Simulation summary

[RPBE] AgCo2Sn (F-43m): average volume per atom = 15.7 Å³ per atom
[DFT-PBEsol] NaNbO3 (Pm): average volume per atom = 12.4 Å³ per atom; vs lab value: NaNbO3 (Pbcm): volume 11.89 Å³/atom (diffraction)
[PET-OMat-S (machine-learned potential)] hexagonal Co5Pd (P-6m2, No. 187): average volume per atom = 11.7 Å³ per atom
[PET-OMat-S (machine-learned potential)] tetragonal CdLi2SiSe4 (I-4, No. 82): average volume per atom = 24.9 Å³ per atom
[MACE-MPA-0 (machine-learned potential)] orthorhombic NbTa2C3 (Immm, No. 71): average volume per atom = 11.3 Å³ per atom
[DFT-PBEsol] RuW2NbO8 (Cmmm), at 3 GPa: average volume per atom = 10.9 Å³ per atom
[MACE-MPA-0 (machine-learned potential)] monoclinic Nb5O12 (C2, No. 5), (100) plane strained biaxially by +1.6% (remark: doubtful: it relaxed to a cell whose proportions differ from the given one's by over 8%): average volume per atom = 17.3 Å³ per atom
[DFT-PBE] trigonal AlGa2As3 (P3m1, No. 156): average volume per atom = 23.8 Å³ per atom
[MACE-MPA-0 (machine-learned potential)] Pb2TiSnO6 (Pmm2): average volume per atom = 13.7 Å³ per atom
[Tersoff (force field)] 6H-SiC, under uniaxial strain of +1.5% in the [0001] direction: average volume per atom = 10.5 Å³ per atom; vs lab value: unstrained SiC (6-layer polytype, P63mc): volume 10.36 Å³/atom (diffraction)
[PET-MAD-S 1.6 (machine-learned potential)] trigonal AlGaBAs3 (P3m1, No. 156): average volume per atom = 19.8 Å³ per atom
[rigid-ion Morse (force field)] tetragonal perovskite ZrSrO3, under uniaxial strain of +1.6% in the [001] direction: average volume per atom = 14.2 Å³ per atom; vs lab value: unstrained ZrSrO3 (Pnma): volume 13.79 Å³/atom (diffraction)